formula & symmetry & system & functional & volume [Å³ per atom] & expt. \\
\hline
trigonal CoPtPd2Si5 & P3m1, no. 156 & uniaxial strain ε = +1.5% along [0001] & PBEsol & 15.1 & - \\
triclinic C4H20B4Cl2N2O6 & P-1, no. 2 & at a pressure of 1 GPa & PET-OMat-S+D3(BJ) (machine-learned potential) & 8.9 & - \\
tetragonal TlInAl2Po4 & P4/mcc, no. 124 & - & PET-MAD-S 1.6 (machine-learned potential) & 34.5 & - \\
tetragonal Cs2TlCl5 & I4mm, no. 107 & uniaxial strain ε = +0.75% along [110] & LAK & 36.3 & unstrained Cs2TlCl5 (Pnma): volume 32.49 Å³/atom (diffraction) \\